Computed values

HSE06 gives NiMn15O32 in R-3m, #166 a computed band gap E_g of 3.0 eV.

HSE06 predicts that Na3In3SnS8 in R-3m, #166 has a computed band gap E_g of 2.5 eV.

r2SCAN predicts that Mn4PuS8 in R-3m, #166 has a computed band gap E_g of 0.0 eV.

r2SCAN gives TmFe2Ge2 in I4/mmm, #139 (remark: 4f levels left out) a computed band gap E_g of 0.0 eV. In experiments on TmFe2Ge2 (I4/mmm), the band gap is 0 eV (metallic, no gap).

HSE06 predicts that AsPO4 in Pnma has a computed band gap E_g of 6.5 eV.

r2SCAN predicts that Lu4N2S3 in C2/m, #12 has a computed band gap E_g of 1.7 eV.

r2SCAN predicts that MnPt6Sn in P4/mmm, #123 has a computed band gap E_g of 0.0 eV.

HSE06 predicts that YbOBr (ytterbium oxybromide) in P4/nmm, #129 has a computed band gap E_g of 3.6 eV.

HSE06 gives Rb2VO2F3 in Pnma a computed band gap E_g of 4.8 eV.

r2SCAN+rVV10 predicts that Y2ScTe2 in P4/mbm, #127 has a computed band gap E_g of 0.0 eV.

r2SCAN+rVV10 predicts that CsCe2S6 in Immm, #71 has a computed band gap E_g of 0.0 eV.

r2SCAN gives Mg16AgAl12 in R3m a computed band gap E_g of 0.0 eV.